Simulation summary

PBEsol gives trigonal TaNb3C2N2 in P3m1 a calculated electronic band gap of 0.00 eV. optB88-vdW gives orthorhombic Sn2GeSi in Pmm2 (at 0.5 GPa) a calculated electronic band gap of 0.00 eV. Measurements on LiZnP (F-43m) find a band gap of 2.04 eV (optical measurement at room temperature). DD-r2SCANH predicts that orthorhombic LiZnP (lithium zinc phosphide) in Cmc2_1 has a calculated electronic band gap of 2.14 eV. PBEsol predicts that tetragonal YAsTe in P4/nmm (at 3 GPa) has a calculated electronic band gap of 0.00 eV. Measurements on Ag2CO3 (monoclinic, P21/m) at ambient pressure find a band gap of 2.36 eV (powder, UV-vis diffuse reflectance). HSE06 predicts that monoclinic silver(I) carbonate (at 5 GPa) has a calculated electronic band gap of 2.04 eV. HSE06 gives monoclinic CuCdAlS3 in Cm ((001) in-plane biaxial strain of +2%) a calculated electronic band gap of 1.90 eV. HSE06 predicts that Sr2ThLi2Se5 in C2/m (on the lattice of Sr2ThLi2S5) has a calculated electronic band gap of 1.56 eV. Experiment gives unstrained AgAlTe2 (chalcopyrite, I-42d) a band gap of 2.27 eV (direct). HISS+SOC predicts that AgAlTe2 in I-42d (+1.6% biaxial strain in the (110) plane, other dimensions held) has a calculated electronic band gap of 2.11 eV. Measurements on unstrained Sr3Ti2O7 (layered perovskite, I4/mmm) find a band gap of 3.2 eV. HSE06 gives Ruddlesden–Popper Sr3Ti2O7 in I4/mmm (+1.6% biaxial strain in the (001) plane, other dimensions held) a calculated electronic band gap of 3.33 eV. HSE06 predicts that trigonal AgNi2InSb in P3m1 has a calculated electronic band gap of 0.00 eV. AM05 predicts that rhombohedral Ga3Al2P2Sb3 in R3m has a calculated electronic band gap of 0.25 eV. HSE06 predicts that ZnY3N in Pm-3m (on the lattice of MgY3N) has a calculated electronic band gap of 0.00 eV.